Q: What does r2SCAN+rVV10 give for Al₂Au₂Ni₂ZrHf [P3m1] (superlattice period 1 + 1)?
A: The calculated energy gap is 0.00 eV.

Q: What does DFT (r2SCAN) give for AgCuPd₃Sb [Pmmm] (superlattice period 1 + 1)?
A: The calculated energy gap is 0.00 eV.

Q: What does revM11 give for Mg2ZnCdSSe3 [Cm] (2 + 2 superlattice) (remark: doubtful: differences from other cells or methods may come from unequal k-meshes, smearings or other settings)?
A: The calculated energy gap is 8.86 eV.

Q: What does DD-r2SCANH give for AgCuY₂O₄ [P3̄m1] (superlattice period 2 + 2)?
A: The calculated energy gap is 3.84 eV.

Task: estimate the hybrid DFT (HSE06) result for Sn₂GaAlBa₂H₂ [P3m1] (superlattice period 1 + 1).
Answer: calculated energy gap 1.02 eV

Q: What does evGW@r2SCAN give for BiYO₃ [P3̄m1] (superlattice period 2 + 2)?
A: The calculated energy gap is 3.42 eV.
Measurements on BiYO3 (defective fluorite-type cubic, Fm-3m) find a smallest direct gap of 3.6 eV (film, spectroscopic ellipsometry and optical transmission).

Task: estimate the DD-PBE0 result for InHg₂LiSe₂S₂ [C2] (superlattice period 1 + 1).
Answer: calculated energy gap 1.28 eV

Task: estimate the hybrid DFT (HSE06) result for VMn₂Si [F4̄3m] (remark: doubtful).
Answer: calculated energy gap 0.00 eV